Simulation summary

The (111) face of L10 PtHg was studied in r²SCAN, where its work function equals 4.49 eV.

Within r2SCAN+DMFT at 600 K with a fixed double counting, Ta7MnC8 in Fm-3m, no. 225 (double counting: fixed, bands: r2scan, kelvin: 600) is found to have a DMFT magnetic-ion character of the band-edge states (lesser of the two edge values, 0 if there is no gap or a broad band defines it) of 0.00 %.

gray As in R-3m was studied in r2SCAN+rVV10, where its compression modulus equals 43 GPa. Measurements on it find a bulk modulus of 41.2 GPa (single crystal, single-crystal X-ray diffraction in helium at room temperature).

Al2MoTe4 in C2/m, no. 12 was studied in r2SCAN+rVV10, where its mean atomic volume equals 33.0 Å³ per atom.